Calculated properties

BaRaCaSeO6 (space group F-43m), on the lattice of BaRaCaTeO6
functional: DD-RSH-CAM
calculated band gap: 5.2 eV

SrMg2BiSb (space group Cmcm)
functional: hybrid DFT (HSE06)
calculated band gap: 0.6 eV

AlSbAs2 (space group Cm)
functional: DFT-PBEsol
calculated band gap: 0.0 eV

Sr3Mg2CoO6 (space group C2)
functional: evGW@r2SCAN
calculated band gap: 3.3 eV

SnZrF6 (space group Fm-3m)
functional: hybrid DFT (HSE06)
calculated band gap: 5.7 eV

orthorhombic PtSi (space group Pnma), +4.5% shear strain between [010] and [100]
functional: mTASK
calculated band gap: 0.0 eV
measured: unstrained PtSi (B31, Pnma): band gap 0 eV (a metal, no gap)

Na2SnCl4F2 (space group C2/m)
functional: hybrid DFT (HSE06)
calculated band gap: 4.1 eV

ordered Si0.5Ge0.5 (space group Pmma), +4.5% biaxial strain in the (010) plane, other dimensions held
functional: TASK
calculated band gap: 0.2 eV
measured: Si0.5Ge0.5 (alloy, amorphous): optical gap 1.43 eV (film, hydrogenated a-Si,Ge:H, about 50 at.% Ge, magnetron sputtered, Tauc plot)

ordered Mg0.25Zn0.75O (space group I-42m), +1% uniaxial strain along [100]
functional: GW (G0W0@HSE06)
calculated band gap: 3.8 eV
measured: Mg0.25Zn0.75O (alloy, wurtzite, P63mc): band gap 3.8 eV (film, 300 K, optical absorption)

BaGeAs2O8 (space group C2/m), -3% biaxial strain in the (001) plane
functional: HSE12s
calculated band gap: 5.7 eV

Al6P2AsSb3 (space group P3m1), +3% biaxial strain in the (11-20) plane, other dimensions held
functional: hybrid DFT (HSE06)
calculated band gap: 0.8 eV

Mo3Te5Se (space group R3)
functional: hybrid DFT (HSE06)
calculated band gap: 0.7 eV